According to TPSS, tetragonal PdPt2Si3 in P4mm has an electronic density of states near the Fermi level (within about 0.4 eV) of 0.186 states/eV per atom. At the PBE level, orthorhombic ZnFeNiO4 in Imma shows an electronic density of states near the Fermi level (within about 0.4 eV) of 0.441 states/eV per atom and a highest spin moment of any atom of 1.299 Bohr magnetons. At the PBEsol level, monoclinic PbSi5C2Ge4 in Pm (on the lattice of SnSi5C2Ge4) (remark: doubtful) shows an electronic density of states near the Fermi level (within about 0.4 eV) of 0.230 states/eV per atom. According to PBEsol, orthorhombic HfTaTi2O8 in Pmmm has an electronic density of states near the Fermi level (within about 0.4 eV) of 0.433 states/eV per atom, a spin polarization P close to the Fermi level of 24.91 % and a highest spin moment of any atom of 0.340 Bohr magnetons. According to r²SCAN, orthorhombic TiTaAl4 in Imma has an electronic density of states near the Fermi level (within about 0.4 eV) of 0.441 states/eV per atom. According to PBEsol, orthorhombic Ti5Nb5Ge6 in Amm2 (+1.2% uniaxial strain along [100]) has an electronic density of states near the Fermi level (within about 0.4 eV) of 0.738 states/eV per atom, a strain-induced change in total energy of 2.080 meV atom⁻¹ and a longitudinal stress in uniaxial tension (+) or compression (−) of 3.379 GPa. According to r2SCAN+rVV10, Pd2TeSe3 in Pc (-4.5% biaxial strain in the (001) plane, other dimensions held) has an electronic density of states near the Fermi level (within about 0.4 eV) of 0.523 states/eV per atom. At the PBE+D3 level, monoclinic AlGaNSb in Pc shows an electronic density of states near the Fermi level (within about 0.4 eV) of 0.126 states/eV per atom. At the vdW-DF-cx level, monoclinic ordered W0.5Mo0.5N in C2/m (+0.8% uniaxial strain along [010]) shows an electronic density of states near the Fermi level (within about 0.4 eV) of 0.443 states/eV per atom. According to TPSS, MnFe2Pd2Ni7 in Pmm2 (+1.6% uniaxial strain along [010], other dimensions held) has an electronic density of states near the Fermi level (within about 0.4 eV) of 0.720 states/eV per atom, a spin polarization P close to the Fermi level of -47.76 % and a highest spin moment of any atom of 3.656 Bohr magnetons. At the PBE+D3(BJ) level, Y5AsSe3Te3 in P3m1 (on the lattice of Bi5AsSe3Te3) shows an electronic density of states near the Fermi level (within about 0.4 eV) of 0.585 states/eV per atom. At the r²SCAN level, orthorhombic Ti3Co2Ni2Si5 in Pmm2 (+1% biaxial strain in the (001) plane) shows an electronic density of states near the Fermi level (within about 0.4 eV) of 0.394 states/eV per atom. According to r²SCAN, Nb3VO8 in Cmmm has an electronic density of states near the Fermi level (within about 0.4 eV) of 0.285 states/eV per atom, a spin polarization P close to the Fermi level of 61.26 % and a highest spin moment of any atom of 2.196 Bohr magnetons. At the PBEsol level, orthorhombic ordered Ta0.25Nb0.75O2 in Cmmm (+0.5% uniaxial strain along [001]) shows an electronic density of states near the Fermi level (within about 0.4 eV) of 0.467 states/eV per atom, a strain-induced change in total energy of 0.227 meV atom⁻¹ and a longitudinal stress in uniaxial tension (+) or compression (−) of 1.151 GPa. According to rSCAN, monoclinic HfTi2TaSi8 in Pm (at 8 GPa) has an electronic density of states near the Fermi level (within about 0.4 eV) of 0.317 states/eV per atom. At the PBEsol level, Hf4Ni7Ge6 in Im-3m (-0.8% uniaxial strain along [001]) shows an electronic density of states near the Fermi level (within about 0.4 eV) of 0.740 states/eV per atom, a strain-induced change in total energy of 0.487 meV atom⁻¹ and a longitudinal stress in uniaxial tension (+) or compression (−) of -1.346 GPa. At the r²SCAN level, monoclinic W3TaSi8 in P2/m shows an electronic density of states near the Fermi level (within about 0.4 eV) of 0.214 states/eV per atom. According to LDA, monoclinic FeCl2 in C2/m (+3% biaxial strain in the (001) plane) (remark: not the ground state; doubtful) has an electronic density of states near the Fermi level (within about 0.4 eV) of 1.137 states/eV per atom. According to PBEsol, monoclinic Pt5Ni3Ge2Si6 in Pm has an electronic density of states near the Fermi level (within about 0.4 eV) of 0.281 states/eV per atom. At the r²SCAN level, rhombohedral MoSi7C8 in R3m (+1% uniaxial strain along [0001]) shows an electronic density of states near the Fermi level (within about 0.4 eV) of 0.117 states/eV per atom, a strain-induced change in total energy of 1.756 meV atom⁻¹ and a longitudinal stress in uniaxial tension (+) or compression (−) of 5.259 GPa. According to optB88-vdW, MoReTe4 in C2/m (-2.4% uniaxial strain along [010]) has an electronic density of states near the Fermi level (within about 0.4 eV) of 0.369 states/eV per atom. At the GFN1-xTB (tight binding) level, orthorhombic Nb2WMoS8 in Pmm2 (+2% biaxial strain in the (010) plane) (remark: doubtful: it relaxed to a cell whose proportions differ from the given one's by over 8%) shows an electronic density of states near the Fermi level (within about 0.4 eV) of 0.515 states/eV per atom, a strain-induced change in total energy of 7.727 meV atom⁻¹ and an average in-plane stress (tensile positive) of 3.457 GPa. In the lab, Co2TiO4 (alloy, Fd-3m) shows an ordered moment of 2.11 μB (for Co, 1.6 K, neutron powder diffraction). At the WC level, spinel Co2TiO4 in Fd-3m shows an electronic density of states near the Fermi level (within about 0.4 eV) of 0.678 states/eV per atom and a highest spin moment of any atom of 2.516 Bohr magnetons. According to PBEsol, HfTa2W4N7 in C2/m has an electronic density of states near the Fermi level (within about 0.4 eV) of 0.292 states/eV per atom. According to PBE+rVV10L, trigonal Bi3Te2O in P-3m1 has an electronic density of states near the Fermi level (within about 0.4 eV) of 0.338 states/eV per atom. According to r²SCAN, tetragonal FePt2Ni9 in P4/mmm has an electronic density of states near the Fermi level (within about 0.4 eV) of 1.010 states/eV per atom, a spin polarization P close to the Fermi level of -67.26 % and a highest spin moment of any atom of 3.347 Bohr magnetons. According to r²SCAN, MoHf2C3 in P63mc has an electronic density of states near the Fermi level (within about 0.4 eV) of 0.502 states/eV per atom, a spin polarization P close to the Fermi level of 18.84 % and a highest spin moment of any atom of 0.706 Bohr magnetons. At the PW91 level, MnTe in Fm-3m (no spin) shows an electronic density of states near the Fermi level (within about 0.4 eV) of 2.499 states/eV per atom. According to r²SCAN, monoclinic Ti8CN3 in P2/m (at 9 GPa) has an electronic density of states near the Fermi level (within about 0.4 eV) of 0.472 states/eV per atom. According to PW91, Hf2Co12P7 in P-6 (spins ferromagnetic) has an electronic density of states near the Fermi level (within about 0.4 eV) of 0.736 states/eV per atom, a spin polarization P close to the Fermi level of -13.01 % and a highest spin moment of any atom of 0.622 Bohr magnetons. At the r²SCAN level, monoclinic Ni7AuIn4 in P2/m (+1.5% shear strain between [100] and [010]) shows an electronic density of states near the Fermi level (within about 0.4 eV) of 0.665 states/eV per atom, a strain-induced change in total energy of 0.385 meV atom⁻¹ and a σ_shear of 0.545 GPa. At the TPSS level, orthorhombic WMo5C6 in Amm2 shows an electronic density of states near the Fermi level (within about 0.4 eV) of 0.212 states/eV per atom.